First-principles data

Formula & Symmetry & System & Theory & Remark & Result & experimental value \\
\hline
Zr$_{2}$CN & No. 164 & neutral Zr vacancy defect (VZr) (next to 6 C), 36 atoms per supercell & GGA-PBE & - & avg. 1NN radial relaxation around the defect (+ outward, − inward) 0.126 Å; largest host-atom relaxation distance 0.131 Å & - \\
ordered W$_{0.5}$Mo$_{0.5}$O$_{3}$ & No. 38 & neutral H in an interstitial position (H$_\text{i}$), 32 atoms per supercell & rev-vdW-DF2 & doubtful & total magnetization of the cell 0.081 μB; largest atomic spin magnetic moment 0.012 μB & - \\
tetragonal rutile SnO$_{2}$ & - & neutral F in an interstitial position (F$_\text{i}$), 24 atoms per supercell & GGA-PBE & - & total magnetization of the cell 1 μB; largest atomic spin magnetic moment 0.331 μB & - \\
HfZr$_{2}$TiN$_{2}$ & No. 38 & (0 1 0) face, film thickness 15.2 Å & optB88-vdW & doubtful: it includes the strain energy of another functional's geometry & specific surface energy 2.49 J/m2 & - \\
TiAl & No. 129 & (1 0 0) face, film thickness 7.0 Å & vdW-DF-cx & doubtful: it includes the strain energy of another functional's geometry & specific surface energy 2.00 J/m2 & - \\
ordered AlP$_{0.5}$As$_{0.5}$ & No. 156 & (11-20) face, film thickness 9.8 Å & HSE06@PBE & - & electron affinity χ 3.61 eV & - \\
FeTeSe & No. 31 & - & GGA-PBEsol & - & enthalpy of mixing ΔH$_{mix}$ from the Pnnm end members FeTe$_{2}$ and FeSe$_{2}$ 24.76 meV atom⁻¹ & - \\
CdZnSSe & No. 156 & (11-20) face, film thickness 6.0 Å & LDA & doubtful: it includes the strain energy of another functional's geometry & specific surface energy 0.49 J/m2 & - \\
TiHfCN & No. 160 & neutral Ti vacancy defect (VTi), 28 atoms per supercell & r²SCAN & - & avg. 1NN radial relaxation around the defect (+ outward, − inward) 0.118 Å; largest host-atom relaxation distance 0.135 Å & - \\
rock-salt PbSe & No. 225 & - & GGA-PBE & - & computed widest band gap in the vicinity of the Fermi level 0.436 eV; computed energy of the lowest unoccupied state relative to the highest occupied state 0.436 eV & band gap 0.27 eV (approximate) \\
ordered Sc$_{0.8}$Al$_{0.2}$N & No. 12 & neutral Sc vacancy defect (VSc) (site 1 of 2), vs. pure elements, 30 atoms/cell & GGA-PBEsol & - & E$_{form}$ 9.35 eV & - \\
WMoTe2S2 & - & sheet & GGA-PBEsol & - & IP 5.00 eV & - \\
PtTe & No. 166 & - & rev-vdW-DF2 & - & lattice parameter a 3.986 Å; unit cell dimension c 20.22 Å; density ρ 11.56 g/cm3; mean nearest-neighbour distance 2.621 Å; average spacing between neighboring layers 6.739 Å & a = 3.963, c = 19.983 Å (ZrCl type, monoclinic structure described in idealised rhombohedral symmetry, hexagonal axes) \\
Te & No. 65 & (1 0 0) face, film thickness 11.3 Å & optB88-vdW & - & computed electronic band gap 0.00 eV & bulk Te (P3121): band gap 0.34 eV (298 K) \\
ordered Sc$_{0.8}$In$_{0.2}$N & No. 87 & - & r²SCAN+rVV10 & doubtful: it includes the strain energy of another functional's geometry & E$_{form}$ -1.81 eV/atom & - \\
WCu & Cmme & (110) surface, 10.2 Å film & LDA & - & specific surface energy 2.71 J/m2 & - \\
ordered ZnS$_{0.5}$Se$_{0.5}$ & No. 156 & (11-20) face, film thickness 7.7 Å & BLYP+D3 & - & IP 5.76 eV & - \\
rock-salt SnSe & - & (0 0 1) face, film thickness 8.9 Å & LDA & - & electron affinity χ 4.09 eV & SnSe (orthorhombic (GeS-type, Pnma)): electron affinity 4.03 eV ((100) face, photoemission plus optical absorption) \\
Mo$_{4}$SeS$_{3}$Te$_{4}$ & - & neutral Mo vacancy defect (VMo) (next to 2 S, 1 Se and 3 Te) in a sheet, 36 atoms per supercell & GGA-PBEsol & doubtful & workfunction 5.43 eV & - \\
Zr$_{2}$AlN & No. 194 & - & GGA-PBEsol & - & E$_{form}$ -1.23 eV/atom & - \\
VS$_{2}$ & No. 166 & freestanding sheet, 3-layer stack & PBE+D3(BJ) & - & workfunction 5.47 eV & - \\
Ti & Fm-3m & (001) surface, 12.3 Å film & GGA-PBEsol & - & near-Fermi-level density of states (DOS, window half-width ≈ 0.2 eV) 2.047 states/eV per atom & - \\
Ge$_{2}$P$_{2}$Te & No. 164 & freestanding sheet, 1L & PBE+D3(BJ) & - & near-Fermi-level density of states (DOS, window half-width ≈ 0.2 eV) 0.388 states/eV per atom & - \\
Al$_{2}$BP$_{3}$ & No. 119 & (1 0 0) face, film thickness 3.6 Å & GGA-PBEsol & - & IP 5.30 eV & - \\
YB$_{2}$C$_{2}$ & No. 127 & Sr atom occupying an Y lattice site (SrY), substitution level 1/8 & r²SCAN & doubtful: it includes the strain energy of another functional's geometry & substitution energy E$_{sub}$ 0.98 eV & - \\
V2AlC MAX phase & P63/mmc & B substituting for C, 1 in 8 & PBE+rVV10L & doubtful: it includes the strain energy of another functional's geometry & substitution energy E$_{sub}$ 0.73 eV & - \\
Si$_{3}$GeSn$_{2}$ & No. 119 & - & HSEsol & - & computed electronic band gap 0.80 eV & - \\
Hf$_{2}$ZrS$_{6}$ & No. 12 & freestanding sheet, 2-layer stack & LDA & - & computed electronic band gap 0.92 eV & - \\
PtPdNi$_{2}$ & No. 47 & (1 1 0) face, film thickness 4.3 Å & GGA-PBE & - & near-Fermi-level density of states (DOS, window half-width ≈ 0.2 eV) 1.785 states/eV per atom; DOS spin polarization near E$_{F}$ -68.89 %; largest atomic spin magnetic moment 0.878 μB & - \\
TiMoSi$_{4}$ & No. 22 & (1 1 0) face, film thickness 4.0 Å & GGA-PBEsol & - & workfunction 4.16 eV & - \\
TiP-type ZrAs & - & P atom occupying an As lattice site (PAs) (site 1 of 2), x_P = 25% & LDA & - & near-Fermi-level density of states (DOS, window half-width ≈ 0.4 eV) 0.329 states/eV per atom & - \\
TiCoNi$_{2}$Si$_{2}$ & No. 26 & neutral Co vacancy defect (VCo), 24 atoms per supercell & r²SCAN & - & near-Fermi-level density of states (DOS, window half-width ≈ 0.4 eV) 0.677 states/eV per atom & - \\